DFT results

Compound	Symmetry	System	observed	Functional	Remark	Result
Tl	Im-3m	-	-	GGA-PBE	doubtful	DOS near E_F (about ±0.4 eV) 0.576 states/eV per atom
(010) Al4 As1 P3 surface	Cm, monoclinic	t_film = 5.9 Å	-	PBE+D3(BJ)	-	ionization potential (IP) 5.51 eV
Cd2HgS3	P3m1	neutral S vacancy (site 4 of 6), 36-atom cell	-	PBEsol0	-	calculated max. energy gap near E_F 2.086 eV; calculated gap between the highest occupied and lowest unoccupied levels 2.086 eV
Ga2TeSe	P3m1	neutral Ga vacancy (site 4 of 8), 48-atom cell	-	PBE+D3(BJ)	-	average outward movement of the atoms coordinating the defect site -0.363 Å; maximum displacement of a host atom from its unrelaxed position 1.435 Å
Zn3SiSe	P3m1	sheet, 3 layers	-	r2SCAN+rVV10	-	DOS near E_F (about ±0.2 eV) 0.161 states/eV per atom
(0001) Ag3 Zn1 surface	P63/mmc, hexagonal	t_film = 6.9 Å	-	LDA	-	WF 4.82 eV
Mg2 O3 Zn1	P21/m, monoclinic	neutral missing O atom (next to 3 Mg and 3 Zn), 24-site supercell, all Δμ = 0 relative to the elemental phases	-	LDA	-	formation energy 5.70 eV
galena (PbS)	Fm-3m, cubic	(110) slab, t_film = 12.5 Å	-	GGA-PBEsol	-	γ_surf 0.40 J/m²
Mo4 S1 Te7	P3m1, trigonal	Sb dopant on a Mo site (site 2 of 4), on 1 of 12 sublattice sites	-	rev-vdW-DF2	-	lattice constant a 3.559 Å; cell length c 27.36 Å; average distance from the dopant site to its 6 nearest neighbors 2.861 Å; relative change in volume per atom 2.979 %
Bi1 F1 S2 Sr1	P4/nmm, tetragonal	atomically thin sheet, 1 monolayer	-	rev-vdW-DF2	-	ionization potential (IP) 5.39 eV
Co1 Pd1 Si2	P21, monoclinic	-	-	SevenNet-0 (machine-learned potential)	-	polycrystalline shear modulus in the Voigt-Reuss-Hill approximation 40.86 GPa; Young's modulus (Voigt–Reuss–Hill average) 114.0 GPa
2H-WSe2	P63/mmc, hexagonal	As dopant on a Se site, on 1 of 16 sublattice sites	undoped WSe2 (2H, P63/mmc): band gap = 1.2 eV	GGA-PBE	-	calculated max. energy gap near E_F 0.802 eV; calculated gap between the highest occupied and lowest unoccupied levels 0.000 eV
Al6As5P	P31m	-	-	GFN1-xTB (tight binding)	-	bulk elastic modulus 68 GPa
Ir1 Nb1 Ta2	Fm-3m, cubic	-	-	LDA	-	DOS near E_F (about ±0.4 eV) 0.547 states/eV per atom
BiSbTe2	P3m1	neutral Sb interstitial, 36-atom cell, from the pure elements	-	PET-OMat-S+D3(BJ) (machine-learned potential)	-	formation energy 1.72 eV
Bi1 Sb1 Se3	Pnma, orthorhombic	-	-	HSE06@PBE	-	calculated minimum direct energy gap 1.413 eV
(100) Hf1 N4 Nb3 surface	Imm2, orthorhombic	t_film = 6.0 Å	-	r²SCAN	doubtful: it includes the strain energy of another functional's geometry	γ_surf 2.60 J/m²
4H-SnS2	P63mc	sheet, 2 layers	SnS2 (P-3m1): ionisation energy = 6.44 eV (single crystal, 300 K, slight surface contamination, possible band bending, XPS)	HSEsol	-	ionization potential (IP) 7.33 eV
Ge1 O7 Sc1 Si1 Y1	P1, triclinic	-	-	GGA-PBEsol	-	enthalpy of formation -2.99 eV per atom
Bi1 Sb1 Te3	P21/m, monoclinic	-	-	LDA	doubtful: it includes the strain energy of another functional's geometry	enthalpy of formation -0.14 eV per atom
(110) Pd1 Rh1 surface	P4/mmm, tetragonal	t_film = 7.7 Å	-	GGA-PBE	-	WF 5.14 eV
Pb1 Se1 Sn4 Te4	I4/mmm, tetragonal	Sb dopant on a Te site (next to 6 Sn), 12.5% Sb doping	-	GGA-PBEsol	-	lattice constant a 4.399 Å; cell length c 31.30 Å; average distance from the dopant site to its 6 nearest neighbors 3.099 Å; relative change in volume per atom -0.840 %
(100) In2 Te5 surface	I4/m, tetragonal	t_film = 12.0 Å	-	GGA-PBEsol	-	average nearest-neighbor distance 2.807 Å; distance between the top and bottom atomic planes of the slab 11.01 Å; shortest interatomic distance d_min 2.751 Å
B33 ZrNi	Cmcm	(001) surface, 6.0 Å film	-	r²SCAN	doubtful: it includes the strain energy of another functional's geometry	γ_surf 2.08 J/m²
As1 In5 P4	Imm2, orthorhombic	-	-	GGA-PBE	-	lattice constant a 4.247 Å; cell length b 21.23 Å; cell length c 5.999 Å; volumetric mass density 4.745 g/cc; average nearest-neighbor distance 2.589 Å; shortest interatomic distance d_min 2.579 Å
(11-20) Au1 Cr1 S2 surface	R-3m, rhombohedral	t_film = 5.3 Å	-	GGA-PBE	-	largest local magnetic moment (spin contribution) 3.050 μB
(11-20) N1 Re3 surface	P-6m2, hexagonal	t_film = 7.0 Å	-	LDA	-	WF 5.03 eV
(11-20) Cd2 Se1 Te1 surface	P3m1, trigonal	t_film = 9.1 Å	-	RPBE	-	calculated minimum direct energy gap 1.550 eV
ZrSnS2Se2	Pm	sheet, 2 layers	-	HSE	-	calculated electronic band gap 0.17 eV
TiTaO4	Cmmm	(010) surface, 13.5 Å film	-	GGA-PBEsol	-	DOS near E_F (about ±0.2 eV) 0.429 states/eV per atom; spin polarization near E_F 59.80 %; largest local magnetic moment (spin contribution) 0.544 μB
C3 Ge2 Si1	Cm, monoclinic	-	-	r²SCAN	-	lattice constant a 10.52 Å; cell length b 3.183 Å; cell length c 4.636 Å
K1 Na3 O6 Te2	P-3, trigonal	-	-	GGA-PBEsol	-	⟨ε_∞⟩ 3.240; n_∞ (orientational average) 1.800; optical birefringence (extraordinary minus ordinary) -0.110